Experimentally, PtK2Cl6 (Fm-3m) has a volume of 25.00 Å³/atom (20 K, diffraction).
Task: estimate the GGA-PBEsol result for PtK2Cl6 (P4/mnc, No. 128).
Answer: mean atomic volume 25.5 A^3/atom